Formula; Space group; Case; Theory; Result; experiment
AlB2-type manganese diboride; P6/mmm; -; PBEsol+SOC; "density of states within about 0.4 eV of the Fermi level 0.268 states/eV per atom; largest spin moment on one atom 2.378 μB; largest orbital moment on one atom, in size 0.003 μB"; ordered moment 2.6 μB (powder, for Mn, neutron diffraction)
Na2BiFeO4; P2/m; on the lattice of Na2TlFeO4; PBEsol; "hole mass (harmonic mean over directions) 0.663 m_e; largest spin moment on one atom 3.764 μB"; -